Compound, Space group, Theory, Net moment [μB per atom], observed
Ni2Fe3, Immm, DFT (PBE), 1.80, "Fe0.6Ni0.4 (alloy, Fm-3m): saturation moment per atom 1.8 μB (experimental value quoted from Swartzendruber et al.)"